Simulation summary

NbMo intermetallic [Pm-3m], keeping the WMo lattice | PET-OMat-S (machine-learned potential) | modulus of rigidity (Hill average): 73.59 GPa | VRH-averaged elastic modulus E: 202.5 GPa | single-crystal elastic constant C11: 419.0 GPa | single-crystal elastic constant C12: 197.7 GPa | single-crystal elastic constant C44: 55.70 GPa | Poisson's ratio (Hill): 0.376
BaSrTi2O6 [Fm-3m] | DFT-HSE06 (remark: doubtful: the cells may differ in a second way, such as a distortion that only some of them made, so their differences needn't come from the stated change) | theoretical band gap: 3.25 eV [experimental value: BaSrTi2O6 (alloy, Pm-3m): band gap 3.46 eV (film, optical absorption edge)]
C14 Al2Hf [P63/mmc], biaxial ε∥ = -1.6%, (0001) plane | DFT-PBE | cell volume per atom: 17.0 Å³ per atom
GeV2C2Sn [P3m1] | SCAN (remark: doubtful: it includes the strain energy of another functional's geometry) | heat of formation: 0.47 eV atom⁻¹
magnesium zinc oxide MgZn5O6 [P31m], biaxial ε∥ = -0.75%, (0001) plane | DFT-PBE | directionally averaged hole effective mass (harmonic mean): 0.599 m₀ | E_strain: 0.982 meV per atom | mean in-plane stress σ∥ (positive = tensile): -1.561 GPa
ordered LuIn0.5Ga0.5O3 [P-3m1] | DFT-PBE | electron effective mass: 0.22 m₀
hexagonal NW [P-6m2] | DFT (LDA) | length of lattice vector a: 2.827 Å | c-axis lattice parameter: 2.858 Å | D_calc: 16.61 g/cm3 | mean distance to the closest neighbouring atom: 2.169 Å | smallest first-neighbour distance of nitrogen: 2.169 Å | distance from N to its farthest first-shell neighbor: 2.169 Å [experimental value: a = 2.9 Å (hP2), density 15940 kg/m³, or 15.94 g/cm³ (hexagonal)]
PtPd [Pm-3m] | SevenNet-l3i5 (machine-learned potential) | heat of formation: 0.06 eV atom⁻¹
ordered MoReS3.5Se0.5 [P3m1] | PBE+D3(BJ) | density of electronic states g(E) within roughly 0.4 eV on either side of the Fermi level: 0.399 states/eV per atom
tantalum tungsten molybdenum sulfide TaW2MoS8 [Pmm2] | GFN1-xTB (tight binding) | density of electronic states g(E) within roughly 0.4 eV on either side of the Fermi level: 0.280 states/eV per atom | modulus of rigidity (Hill average): 30.66 GPa | VRH-averaged elastic modulus E: 78.76 GPa
cobalt nickel silicide Co3NiSi8 [Cmmm], under an applied pressure of 4 GPa | PET-MAD-S 1.6 (machine-learned potential) | cell volume per atom: 12.3 Å³ per atom
ordered In0.5GaAl0.5O3 [R3] | DFT-r2SCAN | theoretical min. direct gap: 3.497 eV
211 MAX phase AlCNb2, biaxial ε∥ = -1%, (11-20) plane | MACE-MPA-0 (machine-learned potential) | cell volume per atom: 14.6 Å³ per atom
magnesium zinc oxide MgZn2O3 [Imm2], under uniaxial strain of +1.2% in the [001] direction | DFT-PBEsol | lowest ω_opt(Γ) (< 0 if imaginary): 117.8 cm-1 | mean clamped-ion dielectric constant: 4.168 | static refractive index n(0) averaged over directions: 2.042
cadmium sulfide CdS [P63mc] | DFT-PBE | theoretical band gap: 1.02 eV [experimental value: CdS (phase not stated): band gap 2.4 eV (bulk macrocrystals)]
ScSe2Te2V [P-6m2], biaxial ε∥ = +2%, (0001) plane | PBE+D3(BJ) | net magnetization: 0.15 μB per atom
Cd2IP [R3m] | PBE+D3 (remark: doubtful: the gap is so narrow that the bands may be crossed or inverted) | theoretical band gap: 0.06 eV
As2Ga3P [Pmm2], biaxial ε∥ = +3%, (100) plane | DFT-PBEsol | E_strain: 17.80 meV per atom | mean in-plane stress σ∥ (positive = tensile): 4.417 GPa
ordered In0.25Ga0.375Sc0.375N [Pm] | PET-OMAD-S (machine-learned potential) | heat of formation: -0.85 eV atom⁻¹
potassium fluoride KF [Fm-3m], biaxial ε∥ = +3.6%, (111) plane | DFT-PBE (remark: without LO-TO splitting) | maximum zone-center phonon frequency (no LO-TO splitting): 150 cm-1 [experimental value: unstrained KF (Fm-3m): highest zone-centre phonon 185.8 cm⁻¹]
antiperovskite CFe3Ga | DFT-PBE | heat of formation: -0.04 eV atom⁻¹
ordered Sn0.5Si0.5O2 [Cmmm], keeping the SnGeO4 lattice | rev-vdW-DF2 (remark: without LO-TO splitting) | maximum zone-center phonon frequency (no LO-TO splitting): 696 cm-1
ordered Si0.25Ge0.75 [Cmcm] | DFT-PBE (remark: without LO-TO splitting) | maximum zone-center phonon frequency (no LO-TO splitting): 382 cm-1
vanadium germanide VGe3 [Pm-3n], under uniaxial strain of +1.6% in the [111] direction | SCAN | net magnetization: 0.50 μB per atom
HIKLi [P4mm], biaxial ε∥ = +3%, (100) plane | PET-MAD-S 1.6 (machine-learned potential) | cell volume per atom: 29.1 Å³ per atom
MnBi intermetallic [P63/mmc], under an applied pressure of 4.5 GPa | DFT (LDA) | net magnetization: 1.32 μB per atom [experimental value: MnBi (low-temperature phase, P63/mmc) at ambient pressure: saturation moment per atom 1.98 μB]
Ti6IrAu intermetallic [Pm-3] | MACE-MPA-0 (machine-learned potential) | cell volume per atom: 15.8 Å³ per atom
Ge2N2O [Cmc21], biaxial ε∥ = +2.4%, (100) plane | HSE06@PBE | theoretical band gap: 3.59 eV
ψ-Au3In2, biaxial ε∥ = +1%, (0001) plane | DFT-r2SCAN | cell volume per atom: 21.5 Å³ per atom
O2Ti-II, biaxial ε∥ = -2.4%, (010) plane | DFT-PBEsol | cell volume per atom: 9.9 Å³ per atom [experimental value: unstrained O2Ti (P42/mnm): volume 10.41 Å³/atom (diffraction)]
ordered LiGa0.5Al0.5O2 [C2/m] | DFT-HSE06 | theoretical band gap: 6.64 eV
tungsten molybdenum carbide WMo5C6 [Amm2], ε = -1.5% along [001], all other strain components zero | DFT-PBE | theoretical band gap: 0.00 eV